| Crystal | Space group | Case | Functional | Result | measured |
|---|---|---|---|---|---|
| Rb6H4ClF | C2/m | - | HSE | energy of formation -0.90 eV per atom | - |
| B2 YZn | Pm$\bar{3}$m, cubic | - | GGA-PBEsol | volume 21.8 Å³ per atom | volume = 22.56 Å³/atom (diffraction) |
| BaVSSe$_2$ | Amm2, orthorhombic | spins ferromagnetic | r²SCAN | energy of formation -1.51 eV per atom | - |
| HfZr$_2$Ti$_2$O$_{10}$ | R3m, rhombohedral | at 5 GPa | HSE | calculated band gap 3.36 eV | - |